Within DFT (LDA), BaSnP2O8 in C2/m is found to have a mean electron effective mass of 0.63 m_e. monoclinic As5 Ga5 In1 P1 in Cm, no. 8 (+1.5% biaxial strain in the (010) plane) was studied in DFT-PBE, where its lattice constant a equals 15.40 Å, its lattice constant b equals 4.042 Å, its lattice constant c equals 9.892 Å, its density equals 4.871 g/cm³, its mean distance to the nearest neighbour equals 2.492 Å and its shortest distance from P to its first shell of neighbours equals 2.431 Å. When Sn (I41/amd) is measured, the volume is 27.06 Å³/atom (298 K, diffraction). Within DFT-r2SCAN, Sn in Pm-3m is found to have a volume of 28.6 Å³/atom. Within DFT-PBE, cubic rubidium bromide (RbBr) in Fm-3m, no. 225 (on the lattice of RbI) is found to have a mean distance to the nearest neighbour of 3.746 Å and a mean distance from the Br site to its 6 nearest neighbours of 3.746 Å. trigonal Al1 Ga2 P2 Sb1 in P3m1, no. 156 was studied in DFT-r2SCAN, where its lowest optical phonon at the zone centre (negative if imaginary) equals 57.31 cm⁻¹. Within PBE+D3(BJ), orthorhombic Mg4 S1 Se1 Te2 in Amm2, no. 38 is found to have a computed band gap of 1.84 eV. orthorhombic K1 La1 O6 Ti2 in Amm2, no. 38 (-0.5% biaxial strain in the (001) plane) was studied in RPBE, where its volume equals 12.7 Å³/atom. Experimentally, MgTiO3 (R-3) at ambient pressure has a band gap of 3.7 eV (298 K). MgTiO3 in P4mm (at 15 GPa) was studied in HSEsol, where its computed smallest direct gap equals 4.822 eV. Be12V in I4/mmm (+1% biaxial strain in the (001) plane) was studied in DFT-PBEsol, where its strain normal to the (001) plane equals -0.242 %. orthorhombic Al2 In1 P3 in Cmc2_1, no. 36 was studied in GFN1-xTB (tight binding), where its volume equals 23.0 Å³/atom. Within revPBE, rhombohedral C1 Ge1 Sn2 in R3m, no. 160 is found to have a volume of 23.2 Å³/atom. Within HSE06@PBE, cubic Ge1 O4 Si1 in F-43m, no. 216 is found to have a computed smallest direct gap of 6.036 eV. Within DFT-PBE, trigonal Ba2 S6 V1 Zr1 in P-3m1, no. 164 is found to have a density of states within about 0.2 eV of the Fermi level of 0.363 states/eV per atom, a spin polarisation near the Fermi level of 57.48 % and a largest spin moment on one atom of 0.498 μB. monoclinic Ni6 Pt1 Ru1 Si8 in Pm, no. 6 was studied in DFT-PBEsol, where its density of states within about 0.4 eV of the Fermi level equals 0.310 states/eV per atom. trigonal As1 Ga1 In2 Sb2 in P3m1, no. 156 was studied in DFT-PBE, where its bulk modulus equals 42 GPa. Within PET-OMat-S (machine-learned potential), rhombohedral Ag1 Co2 Cu2 in R3m, no. 160 is found to have a volume of 12.7 Å³/atom. Within PET-OMat-S (machine-learned potential), hexagonal C1 N2 Ti1 W2 in P-6m2, no. 187 is found to have a shear modulus (Hill average) of 233.3 GPa, a Young's modulus (Hill average) of 567.1 GPa, an elastic constant C11 of 652.9 GPa, an elastic constant C12 of 184.2 GPa, an elastic constant C13 of 139.3 GPa and an elastic constant C33 of 762.1 GPa. rhombohedral Pb3 S2 Se3 Sn2 in R3m, no. 160 was studied in MACE-MPA-0 (machine-learned potential), where its shear modulus (Hill average) equals 14.50 GPa, its Young's modulus (Hill average) equals 37.90 GPa, its Poisson's ratio (Hill average) equals 0.307, its longitudinal speed of sound in a polycrystal equals 2.767 km/s, its transverse speed of sound in a polycrystal equals 1.460 km/s and its elastic Debye temperature equals 159.4 K. trigonal C3 Mo1 Si2 in P3m1, no. 156 was studied in DFT-PBEsol, where its density of states within about 0.4 eV of the Fermi level equals 0.338 states/eV per atom. FeTaP2I2 in P-6m2 (-1.6% biaxial strain in the (0001) plane) was studied in PBE+D3(BJ), where its strain normal to the (0001) plane equals 0.178 %. In the lab, Al (Fm-3m) shows a volume of 16.41 Å³/atom (diffraction). hcp Al in P63/mmc (started as hcp) was studied in EAM (force field), where its volume equals 17.0 Å³/atom. hexagonal Al1 B5 N6 in P-62m, no. 189 (-4.5% uniaxial strain along [1-100], other dimensions held) was studied in HSE06@PBE, where its computed smallest direct gap equals 5.343 eV. Within PET-OMat-S (machine-learned potential), TlGa2AlP4 in Pm is found to have a lowest optical phonon at the zone centre (negative if imaginary) of 41.45 cm⁻¹. hexagonal N2 Nb1 Ta1 in P-6m2, no. 187 (at 6 GPa) was studied in vdW-DF-C09, where its density of states at the Fermi level equals 0.181 states/eV per atom and its mean Fermi velocity equals 4.672 10⁵ m/s. tetragonal As1 Ga5 P4 in I-4m2, no. 119 (on the lattice of In5P4As) was studied in DFT-PBE, where its mean distance to the nearest neighbour equals 2.592 Å and its mean distance from the Ga site to its 4 nearest neighbours equals 2.599 Å. Measurements on unstrained InBi (P4/nmm) find a volume of 29.88 Å³/atom (diffraction). InBi in F-43m (-1.6% biaxial strain in the (110) plane) was studied in PET-OMat-S (machine-learned potential), where its volume equals 39.7 Å³/atom. In experiments on unstrained ZnS (4H, P63mc), a = 3.81, c = 12.46 Å. In experiments on unstrained ZnS (wurtzite, P63mc), the density is 4.102 g/cm³. Within DFT-PBEsol, 4H-zinc sulfide in P6_3mc, no. 186 (+0.8% biaxial strain in the (0001) plane) is found to have a lattice constant a of 3.817 Å, a lattice constant c of 12.33 Å, a density of 4.160 g/cm³, a mean distance to the nearest neighbour of 2.325 Å, a shortest distance from Zn to its first shell of neighbours of 2.322 Å and a longest distance from Zn to its first shell of neighbours of 2.331 Å. Within DFT-PBEsol, tetragonal Br2 N2 Sr2 Ti1 in I4/mmm, no. 139 is found to have a volume of 19.6 Å³/atom. Within MACE-MPA-0 (machine-learned potential), tetragonal C2 Ti1 Zr1 in P4/mmm, no. 123 is found to have a volume of 11.9 Å³/atom. Within DFT-PBEsol, tetragonal C1 N1 Ti2 in P4/mmm, no. 123 (at 8 GPa) is found to have a density of states within about 0.2 eV of the Fermi level of 0.299 states/eV per atom and a mean Fermi velocity of 6.208 10⁵ m/s. Within RPBE+D3, a two-dimensional structure of Bi1 Sb3 Te6 (+2% biaxial strain in its plane) is found to have a hole mass (harmonic mean over directions) of 0.564 m_e. Within DFT-PBEsol, orthorhombic zirconium ruthenium phosphide (+1% uniaxial strain along [001], other dimensions held) is found to have a density of states within about 0.4 eV of the Fermi level of 0.562 states/eV per atom, an energy relative to the unstrained cell of 1.852 meV/atom and a uniaxial stress, positive in tension of 3.776 GPa.